DFT results

Sr2La2Ag2SeS5 in Cm was studied in WC, where its calculated band gap equals 1.0 eV.

wurtzite indium mononitride in P63mc was studied in HSE06 hybrid DFT, where its calculated band gap equals 0.7 eV. Experiment gives InN (P63mc) a band gap of 0.7 eV (300 K, direct).

Mg2STe in P3m1 (-2% uniaxial strain along [0001]) was studied in HSE06 hybrid DFT, where its calculated band gap equals 2.5 eV.

Within HSE06 hybrid DFT, LiYPdSn in F-43m is found to have a calculated band gap of 0.5 eV.

Within HSE06 hybrid DFT, MgInCu3Ag in R3m is found to have a calculated band gap of 0.0 eV.

Within DD-RSH-CAM, Rb2K3AgO2Te in Pmm2 (biaxially strained by +3% in the (100) plane) is found to have a calculated band gap of 3.6 eV.

TaNbAu10 in C2/m was studied in r2SCAN meta-GGA, where its calculated band gap equals 0.0 eV.

Within r2SCAN meta-GGA, Li7O2Cl3 in I4/mmm (in the Li7O2Br3 lattice) is found to have a calculated band gap of 5.2 eV.

MgSnBr6 in R-3 (biaxially strained by +1.5% in the (0001) plane) was studied in DFT-LDA, where its calculated band gap equals 1.1 eV.

In3Te4 in R-3m was studied in HISS, where its calculated band gap equals 0.0 eV.

CsBr in R3m was studied in HSE06 hybrid DFT, where its calculated band gap equals 5.2 eV. When CsBr (Pm-3m) is measured, the band gap is 7.3 eV.

Within DD-r2SCANH, In2AlN3 in P-3m1 (at 3 gigapascals) is found to have a calculated band gap of 2.6 eV.